First-principles data

rhombohedral molybdenum disulfide / PET-MAD-S 1.6+D3(BJ) (machine-learned potential) (remark: without LO-TO splitting) / highest zone-center phonon frequency: 437 cm-1; vs experiment: MoS2 (P63/mmc): highest zone-centre phonon 470 cm⁻¹ (300 K, infrared reflectivity)
RuNiCu4 (P4/mmm) / DFT-HSE06 (remark: without LO-TO splitting) / highest zone-center phonon frequency: 259 cm-1
Hf2NbRh6Zn3 (Immm), -1.5% uniaxial strain along [010] / DFT-r2SCAN (remark: without LO-TO splitting) / highest zone-center phonon frequency: 225 cm-1
Ba3MoO6 (C2/m), -1% biaxial strain in the (010) plane / r2SCAN+D3(BJ) (remark: without LO-TO splitting) / highest zone-center phonon frequency: 773 cm-1